{"formula": "Nb2AsP", "sg": "Imm2", "xc": "r2SCAN meta-GGA", "calculated E_gap [eV]": 0.00}
{"formula": "Mn3ZnTe4", "sg": "R3m", "xc": "LDA+SOC", "remark": "not the ground state", "largest local spin magnetic moment μ_spin [Bohr magnetons]": 4.206, "largest orbital moment magnitude on any atom [Bohr magnetons]": 0.046}
{"formula": "NiV5", "sg": "P2/m", "case": "under biaxial strain of +1% in the (001) plane", "xc": "HSE06 hybrid DFT", "V/N [Å³ per atom]": 12.6}
{"formula": "In3Al2N5", "sg": "Imm2", "xc": "DFT (PBEsol)", "remark": "without LO-TO splitting", "highest phonon wavenumber at q = 0 (without LO–TO splitting) [1/cm]": 701}
{"formula": "NiCuMoTi3", "sg": "I4/mmm", "xc": "HSE06 hybrid DFT", "DOS within ~0.4 eV of EF [states/eV per atom]": 0.782}
{"formula": "PtTe2", "sg": "Pnnm", "xc": "rev-vdW-DF2", "DOS within ~0.2 eV of EF [states/eV per atom]": 0.667}
{"formula": "NbLi3O4", "sg": "I4/mmm", "case": "under biaxial strain of -0.75% in the (110) plane", "xc": "HSE06 hybrid DFT", "calculated E_gap [eV]": 2.66}
{"formula": "In2YKI5Cl", "sg": "P1", "xc": "BEEF-vdW", "V/N [Å³ per atom]": 47.2}
{"formula": "GaCo3", "sg": "Fm-3m", "xc": "DFT (PBEsol)", "remark": "doubtful", "net magnetization [Bohr magnetons per atom]": 1.00}
{"formula": "Au2Pt3", "sg": "P-3m1", "xc": "PET-MAD-S 1.6 (machine-learned potential)", "lowest optical phonon frequency at Γ (imaginary shown as negative) [1/cm]": 20.29}
{"formula": "AlInLi2S2Se2", "sg": "C2", "xc": "r2SCAN meta-GGA", "electron band mass [m_0]": 0.34}
{"formula": "Ni4PdSc", "sg": "F-43m", "case": "uniaxial strain ε = +1.5% along [110]", "xc": "r2SCAN meta-GGA", "lowest optical phonon frequency at Γ (imaginary shown as negative) [1/cm]": 123.0}
{"formula": "TlHg2LiSe2S2", "sg": "C2", "xc": "HISS", "calculated E_gap [eV]": 1.43}
{"formula": "Zn3BeS4", "sg": "P3m1", "xc": "PET-OMAD-S+D3(BJ) (machine-learned potential)", "V/N [Å³ per atom]": 17.5}
{"formula": "GaB2NAs2", "sg": "P3m1", "xc": "DFT (PBEsol)", "remark": "without LO-TO splitting", "highest phonon wavenumber at q = 0 (without LO–TO splitting) [1/cm]": 909}
{"formula": "NbTaAsP", "sg": "Pc", "xc": "DFT (PBEsol)", "lowest optical phonon frequency at Γ (imaginary shown as negative) [1/cm]": 116.0}
{"formula": "beta′-MoO3", "case": "under +4.5% shear between [010] and [001]", "xc": "r2SCAN meta-GGA", "calculated min. direct gap [eV]": 1.999, "measured": "MoO3 (orthorhombic alpha-MoO3, Pnma): smallest direct gap 3.2 eV (nanostructure, diffuse reflectance spectroscopy)"}
{"formula": "SnGeO3", "sg": "R-3", "xc": "M05-2X", "calculated E_gap [eV]": 5.17}
{"formula": "LiIrSe2", "sg": "R-3m", "case": "+3% biaxial strain in the (11-20) plane, other dimensions held", "xc": "revPBE0", "calculated min. direct gap [eV]": 2.566}
{"formula": "Zn2BC2", "sg": "I4/mmm", "xc": "PET-OMat-S (machine-learned potential)", "V/N [Å³ per atom]": 10.8}
{"formula": "BiGa6Ca3Sb2", "sg": "C2/m", "xc": "DFT (PBEsol)", "incompressibility [GPa]": 45}
{"formula": "Sn3Ba4O10", "sg": "I4/mmm", "xc": "DD-r2SCANH+SOC", "calculated min. direct gap [eV]": 4.452}
{"formula": "BiZr2NaTe2", "sg": "R-3m", "case": "under an applied pressure of 1.5 GPa", "xc": "r2SCAN meta-GGA", "lowest optical phonon frequency at Γ (imaginary shown as negative) [1/cm]": 74.64}
{"formula": "CsSr2NaCl6", "sg": "R3", "case": "keeping the NaSr2TlCl6 lattice", "xc": "DD-r2SCANH", "calculated E_gap [eV]": 8.59}